Lattice constant a: theory against experiment

### cubic double perovskite Ba2MgReO6
| source | value | notes |
|---|---|---|
| PBE | 8.15 Å | calculated |
| PBEsol | 8.043 Å | calculated |
| experiment | 8.07 Å | 50 K, constant-wavelength neutron powder diffraction |

### cubic KBH4 (F-43m)
| source | value | notes |
|---|---|---|
| HSE06 | 6.669 Å | calculated |
| PBE | 6.708 Å | calculated |
| experiment | 6.729 Å | cubic |

### D022 HfAl3 (I4/mmm)
| source | value | notes |
|---|---|---|
| r2SCAN | 3.923 Å | calculated |
| PBEsol | 3.913 Å | calculated |
| PBE | 3.948 Å | calculated |
| experiment | 3.893 Å | D022 |

### rutile NbO2
| source | value | notes |
|---|---|---|
| PBE | 4.961 Å | calculated |
| PBEsol | 4.921 Å | calculated |
| LDA | 4.887 Å | calculated |
| r2SCAN | 4.942 Å | calculated |
| experiment | 4.82 Å | C4 (rutile type) |
| experiment | 4.84 Å | rutile |
| experiment | 4.846 Å | rutile, high-temperature form |